Computed values

1. TaAl (space group Cmmm, No. 65): HSE06 V/N 16.6 A^3/atom
2. Sr2PdGa3 (space group P-6m2, No. 187): SevenNet-0 (machine-learned potential) V/N 25.7 A^3/atom
3. BaSO3 (space group P21/m): r2SCAN V/N 16.4 A^3/atom
4. chalcopyrite copper gallium sulfide: LDA V/N 18.0 A^3/atom; vs measured: volume = 18.75 Å³/atom (diffraction)
5. Zn2SnSiAs4 (space group I-42m, No. 121), +1.6% biaxial strain in the (001) plane: PBEsol V/N 23.4 A^3/atom
6. InGa6P4Sb3 (space group Cm, No. 8): r2SCAN+D3(BJ)-ATM V/N 24.1 A^3/atom
7. RbKLiBi (space group P21/m, No. 11): HSE06 V/N 39.5 A^3/atom
8. MgZn2Se3 (space group P3m1, No. 156): LDA V/N 22.7 A^3/atom
9. Cs3NaTe (space group Pm-3m, No. 221): HSE06 V/N 81.9 A^3/atom
10. CdHg3SSe2Te (space group Cm, No. 8): PBEsol V/N 29.1 A^3/atom
11. BaSi2 (space group P6/mmm), -1% uniaxial strain along [11-20]: PBEsol V/N 24.1 A^3/atom; vs measured: unstrained BaSi2 (P6/mmm): volume = 26.87 Å³/atom (diffraction)
12. Ti3Ir2PdAl3 (space group P-62m, No. 189): BLYP V/N 16.1 A^3/atom
13. CClN (space group Pmmn), at 1.5 GPa: rVV10 V/N 17.2 A^3/atom; vs measured: CClN (Pmmn) at ambient pressure: volume = 21.63 Å³/atom (diffraction)
14. manganese phosphide (space group Cmcm, No. 63): SCAN+rVV10 V/N 11.2 A^3/atom; vs measured: MnP (Pnma): volume = 12.34 Å³/atom (diffraction)
15. CdZnSn2Sb4 (space group I-4), at 4.5 GPa: PET-OMat-S (machine-learned potential) V/N 31.4 A^3/atom
16. dichlorodifluoromethane (space group Fdd2, No. 43): rVV10 V/N 18.9 A^3/atom